Computed values

chalcopyrite AgAlSe2 (space group I-42d)
functional: HSE06
computed lowest direct bandgap: 2.34 eV
computed energy gap including spin-orbit interaction: 2.29 eV
expt.: band gap 2.55 eV, band gap 2.5 eV